First-principles data

Calculations on AsIn$_{2}$Sb(11-20) surface (space group P3m1) (9.0 Å thick) with MACE-MPA-0 (machine-learned potential) yield a surface formation energy of 0.35 J/m^2.
With DFT-LDA, we obtain for GeN$_{2}$Zn(010) surface (space group P2$_{1}$/c) (12.7 Å thick) an ionisation energy of 6.18 eV.
With DFT (PBE), we obtain for O$_{4}$SiSn(100) surface (space group P-42$_{1}$m) (6.8 Å thick) a conduction band minimum below the vacuum level of 5.69 eV.
With DFT (PBEsol), we obtain for $\mathrm{V_{W}}$ (q = 0) (site 1 of 2) in C$_{4}$NbTaW$_{2}$ (space group P3m1) (32-atom supercell, elemental reference states) an E$_{form}$ of 1.72 eV.
Calculations on cubic GeTe(100) surface (17.9 Å thick) with DFT (PBEsol) yield a mean NN distance of 2.790 Å, a slab thickness d between the centres of the outermost atoms of 14.85 Å and a minimum atomic pair distance r$_{min}$ of 2.750 Å.
Calculations on the (11-20) surface of CdHgTe2 (space group P3m1) (11.7 Å film) with PBE+rVV10L yield an ionisation energy of 5.19 eV.
With DFT-LDA, we obtain for IrRu(110) surface (space group P4/mmm) (5.7 Å thick) a work function φ of 5.48 eV.
Calculations on a 2D form of Mo$_{2}$S$_{3}$Se (space group P2$_{1}$/m) (layer number N = 1) with rev-vdW-DF2 yield a hole effective mass (harmonic mean over directions) of 0.621 m_e.
With DFT (PBE), we obtain for sphalerite-type CdSe(110) surface (6.6 Å thick) a surface formation energy of 0.29 J/m^2.
Calculations on C$_{2}$SiTa(11-20) surface (space group P3m1) (8.0 Å thick) with DFT-LDA yield a work function φ of 4.18 eV.
Calculations on Au$_{3}$Cr(111) surface (space group Pm-3m) (4.7 Å thick) with DFT (PBEsol) yield a work function φ of 5.08 eV.
With rev-vdW-DF2, we obtain for a 2D form of 3R graphite (C) (3 monolayers) a mean NN distance of 1.423 Å, a vertical height h between the lowest and highest atoms of 6.662 Å and an avg. interlayer spacing of 3.331 Å.
Calculations on $\mathrm{As_{Se}}$ in HfSeTe (space group P3m1) (on 1 of 9 sublattice sites) with PBE+D3(BJ) yield a DOS within ~0.4 eV of E$_{F}$ of 0.215 states/eV per atom.
With DFT (PBE), we obtain for CWZr(11-20) surface (space group P3m1) (4.7 Å thick) a DOS within ~0.2 eV of E$_{F}$ of 0.621 states/eV per atom.
With DFT (PBE), we obtain for Pb5SeTe4 (space group C2/m) a minimum atomic pair distance r$_{min}$ of 3.154 Å.
With rigid-ion Morse (force field), we obtain for Al$_{2}$O$_{3}$(11-20) surface (space group R3m) (6.0 Å thick) a surface formation energy of 2.31 J/m^2. Experimentally, Al2O3 (phase not stated) has a mean surface energy of 0.905 J/m² (face).
With DFT-LDA, we obtain for a 2D form of Br$_{2}$Ni (space group R-3m) (layer number N = 1) a maximum site-projected spin moment of 1.346 Bohr magnetons.
Calculations on $\mathrm{Ni_{Au}}$ in hcp Au (on 1 of 36 sublattice sites) with PET-OMat-S (machine-learned potential) yield a substitutional energy of 0.29 eV.
Calculations on GeMgO$_{3}$ ilmenite with DFT-LDA yield an enthalpy of formation of -2.57 eV atom⁻¹. Experimentally, GeMgO3 (phase not stated) has a formation enthalpy of -1208.3 kJ/mol (298 K).
Calculations on $\mathrm{O_{N}}$ in HLi$_{4}$N (space group C2/c) (on 1 of 4 sublattice sites) with r2SCAN meta-GGA yield a theoretical max. energy gap near E$_{F}$ of 2.092 eV and a theoretical energy separation between the highest filled and lowest empty states of 0.000 eV.
Calculations on akimotoite (MgSiO3) (space group R-3) with SevenNet-0 (machine-learned potential) yield an atomic volume of 9.1 Å3/atom. When it is measured, the volume is 8.75 Å³/atom (diffraction).
With DFT (PBEsol), we obtain for CSi(11-20) surface (space group R3m) (6.2 Å thick) a mean NN distance of 1.732 Å, a slab thickness d between the centres of the outermost atoms of 4.758 Å and a minimum atomic pair distance r$_{min}$ of 1.353 Å.
With DFT (PBEsol), we obtain for Sb substituting for Ge in Si2CGe (space group R3m) (1 in 7) (remark: doubtful: it includes the strain energy of another functional's geometry) a substitutional energy of 1.22 eV.
With DFT (PBE), we obtain for AsNbP(100) surface (space group C2/m) (12.1 Å thick) a work function φ of 4.58 eV.